compound; space group; case; functional; result; experiment
Ta₄N₅; I4/m; temperature: 300; self-consistent phonons (a learned potential corrected by r2SCAN, on DFT's structure as the potential relaxed it when warm); "lowest static phonon frequency in the supercell at 300 K (SCPH, r2SCAN-corrected potential) 67 1/cm; SCPH static frequency of the lowest cell-doubling phonon at 300 K with an r2SCAN-corrected MLIP 79 1/cm; lowest static optical phonon frequency at Γ (SCPH, r²SCAN-corrected potential, 300 K) 101 1/cm; degree of anharmonicity at 300 K with zero-point vibrations included (SCPH, ML potential corrected to r2SCAN) 0.18; mean atomic volume at 300 K by SCPH with an r²SCAN-corrected machine-learned force field 11.26 A^3/atom; vibrational free energy at 300 K from SCPH with an r2SCAN-corrected potential 39.4 meV/atom"; -
Ti₄Co₇Si₆; Im3̄m; temperature: 300; self-consistent phonons (a learned potential corrected by r2SCAN, on DFT's structure as the potential relaxed it when warm); "lowest static phonon frequency in the supercell at 300 K (SCPH, r2SCAN-corrected potential) 87 1/cm; SCPH static frequency of the lowest cell-doubling phonon at 300 K with an r2SCAN-corrected MLIP 87 1/cm; lowest static optical phonon frequency at Γ (SCPH, r²SCAN-corrected potential, 300 K) 96 1/cm; degree of anharmonicity at 300 K with zero-point vibrations included (SCPH, ML potential corrected to r2SCAN) 0.16; mean atomic volume at 300 K by SCPH with an r²SCAN-corrected machine-learned force field 12.19 A^3/atom; vibrational free energy at 300 K from SCPH with an r2SCAN-corrected potential 21.9 meV/atom"; -
AgMg₂InTe₄; I4̄2m; temperature: 300; self-consistent phonons (a learned potential corrected by r2SCAN+rVV10, on DFT's structure as the potential relaxed it when warm); "lowest static phonon frequency in the supercell at 300 K (SCPH, r2SCAN-corrected potential) 21 1/cm; SCPH static frequency of the lowest cell-doubling phonon at 300 K with an r2SCAN-corrected MLIP 26 1/cm; lowest static optical phonon frequency at Γ (SCPH, r²SCAN-corrected potential, 300 K) 36 1/cm; lowest optical ω_static(Γ), if polar (SCPH, 300 K, r2SCAN-corrected MLP) 36 1/cm; degree of anharmonicity at 300 K (SCPH, machine-learned potential corrected to r2SCAN+rVV10) 0.271; mean atomic volume at 300 K by SCPH with an r²SCAN-corrected machine-learned force field 33.63 A^3/atom"; -
KNO₂; Cm; temperature: 300; self-consistent phonons (a learned potential corrected by r2SCAN, on DFT's structure as the potential relaxed it when warm); "lowest static phonon frequency in the supercell at 300 K (SCPH, r2SCAN-corrected potential) 24 1/cm; SCPH static frequency of the lowest cell-doubling phonon at 300 K with an r2SCAN-corrected MLIP 36 1/cm; lowest static optical phonon frequency at Γ (SCPH, r²SCAN-corrected potential, 300 K) 84 1/cm; lowest optical ω_static(Γ), if polar (SCPH, 300 K, r2SCAN-corrected MLP) 84 1/cm; degree of anharmonicity at 300 K with zero-point vibrations included (SCPH, ML potential corrected to r2SCAN) 0.42; mean atomic volume at 300 K by SCPH with an r²SCAN-corrected machine-learned force field 18.77 A^3/atom"; volume = 18.41 Å³/atom (diffraction)
LuRhO₃ perovskite; -; temperature: 300; self-consistent phonons (a learned potential corrected by r2SCAN, on DFT's structure as the potential relaxed it when warm); "lowest static phonon frequency in the supercell at 300 K (SCPH, r2SCAN-corrected potential) 46 1/cm; SCPH static frequency of the lowest cell-doubling phonon at 300 K with an r2SCAN-corrected MLIP 46 1/cm; lowest static optical phonon frequency at Γ (SCPH, r²SCAN-corrected potential, 300 K) 50 1/cm; degree of anharmonicity at 300 K with zero-point vibrations included (SCPH, ML potential corrected to r2SCAN) 0.20; mean atomic volume at 300 K by SCPH with an r²SCAN-corrected machine-learned force field 11.18 A^3/atom; vibrational free energy at 300 K from SCPH with an r2SCAN-corrected potential 34.8 meV/atom"; -
Nb₃Mo; Fm3̄m; temperature: 300; self-consistent phonons (a learned potential corrected by r2SCAN, on DFT's structure as the potential relaxed it when warm); "lowest static phonon frequency in the supercell at 300 K (SCPH, r2SCAN-corrected potential) 34 1/cm; SCPH static frequency of the lowest cell-doubling phonon at 300 K with an r2SCAN-corrected MLIP 114 1/cm; lowest static optical phonon frequency at Γ (SCPH, r²SCAN-corrected potential, 300 K) 186 1/cm; degree of anharmonicity at 300 K with zero-point vibrations included (SCPH, ML potential corrected to r2SCAN) 0.12; mean atomic volume at 300 K by SCPH with an r²SCAN-corrected machine-learned force field 17.39 A^3/atom; vibrational free energy at 300 K from SCPH with an r2SCAN-corrected potential -18.3 meV/atom"; -
Sc2SnP; P63/mmc; temperature: 300; self-consistent phonons (a learned potential corrected by r2SCAN, on DFT's structure as the potential relaxed it when warm); "lowest static phonon frequency in the supercell at 300 K (SCPH, r2SCAN-corrected potential) 28 1/cm; SCPH static frequency of the lowest cell-doubling phonon at 300 K with an r2SCAN-corrected MLIP 38 1/cm; lowest static optical phonon frequency at Γ (SCPH, r²SCAN-corrected potential, 300 K) 61 1/cm; degree of anharmonicity at 300 K with zero-point vibrations included (SCPH, ML potential corrected to r2SCAN) 0.24; mean atomic volume at 300 K by SCPH with an r²SCAN-corrected machine-learned force field 21.97 A^3/atom; vibrational free energy at 300 K from SCPH with an r2SCAN-corrected potential -11.1 meV/atom"; -
Mg3ZnN; Pm-3m; temperature: 300; self-consistent phonons (a learned potential corrected by r2SCAN, on DFT's structure as the potential relaxed it when warm); "lowest static phonon frequency in the supercell at 300 K (SCPH, r2SCAN-corrected potential) 76 1/cm; SCPH static frequency of the lowest cell-doubling phonon at 300 K with an r2SCAN-corrected MLIP 85 1/cm; lowest static optical phonon frequency at Γ (SCPH, r²SCAN-corrected potential, 300 K) 146 1/cm; degree of anharmonicity at 300 K with zero-point vibrations included (SCPH, ML potential corrected to r2SCAN) 0.24; mean atomic volume at 300 K by SCPH with an r²SCAN-corrected machine-learned force field 15.59 A^3/atom; vibrational free energy at 300 K from SCPH with an r2SCAN-corrected potential 9.2 meV/atom"; -